| compound | symmetry | system | functional | remark | magnetic moment [μB/atom] | experiment |
|---|---|---|---|---|---|---|
| NiWF6 | R-3 | - | rVV10 | - | 0.00 | - |
| CeCo2P2 | I4/mmm | - | r²SCAN | doubtful | 0.30 | - |
| D019 Ni3In | - | +4.5% biaxial strain in the (11-20) plane, other dimensions held | GGA-PBEsol | - | 0.15 | - |
| L21 MnCo2Ge | - | - | optB88-vdW+SOC | - | 1.25 | saturation moment per atom 1.278 μB (saturation magnetisation) |
| CoNi3S4 | P-43m | - | WC | - | 0.15 | - |
| iron monoboride (FeB) | Cmcm | +2.25% shear strain between [100] and [001] | HSE | doubtful: the cell isn't fully relaxed | 1.36 | unstrained FeB (Pnma): saturation moment per atom 0.549 μB (powder, magnetometry) |
| GdIr3Pt2 | P6/mmm | - | HSE | - | 1.14 | - |
| Heusler HfCo2Ga | - | -1% uniaxial strain along [111] | r²SCAN | - | 0.26 | unstrained HfCo2Ga (L2_1, Fm-3m): saturation moment per atom 0.135 μB |
| K2VI3F | Immm | - | r²SCAN+D3(BJ)-ATM | - | 0.43 | - |
| Pd3FeCu2 | P4/mmm | - | BLYP | - | 0.64 | - |
| Ba4CoCuO6 | C2/m | - | r²SCAN+rVV10 | - | 0.17 | - |
| Pb2FeNbO6 | Fm-3m | - | r²SCAN | not the ground state; doubtful: two programs disagree under PBEsol | 0.50 | - |
| MnAu5 | P-62m | at 9 GPa | r²SCAN | - | 0.73 | - |
| VZrCrRu | P4mm | - | GGA-PBEsol | - | 0.11 | - |
| YMnRuGe2 | F222 | - | GGA-PBEsol | - | 0.54 | - |
| Mn2RhB2 | Cmmm | - | r²SCAN | - | 1.33 | - |
| Co5Pd | P-3m1 | - | DFT-LDA | - | 1.42 | - |
| TaCrSiC3 | P3m1 | - | HSE | - | 0.46 | - |
| cubic perovskite barium ruthenate | Pm-3m | - | r²SCAN | doubtful | 0.46 | saturation moment per atom 0.16 μB (3C cubic perovskite) |
| ErSeF | P4/nmm | on the lattice of ErSF | SOGGA | - | 0.96 | - |
| GdGa3O6 | R3 | -2.4% uniaxial strain along [0001] | HSE | - | 0.70 | - |
| BaCu3O4 | Cmmm | +1.5% uniaxial strain along [001] | DFT-LDA | - | 0.00 | - |
| CoIr3Pt8 | C2/m | - | AM05 | - | 0.28 | - |
| MnSnAl | P42/mmc | on the lattice of MnGaAl | v2-sregTM | - | 0.49 | - |
| MnGa | Cmcm | - | r²SCAN | - | 1.68 | - |
| MgMnC2O6 | R-3 | -1% biaxial strain in the (10-10) plane | r²SCAN+rVV10 | - | 0.50 | - |
| NbVF6 | I4/mmm | +3% biaxial strain in the (001) plane | r²SCAN | - | 0.00 | - |
| NiCo2Cd3 | P4/mmm | - | PBEsol+SOC | - | 0.30 | - |
| chromium diselenide (CrSe2) | Pa-3 | - | GGA-PBEsol | - | 0.70 | - |
| SrZrCo2 | P4/mmm | on the lattice of CaZrCo2 | GGA-PBEsol | - | 0.09 | - |
| manganese(II) oxide (MnO) | Cmc21 | -3% biaxial strain in the (001) plane | vdW-DF-cx | - | 0.00 | - |
| Ca2MoInN | P4/mmm | - | r²SCAN | - | 0.33 | - |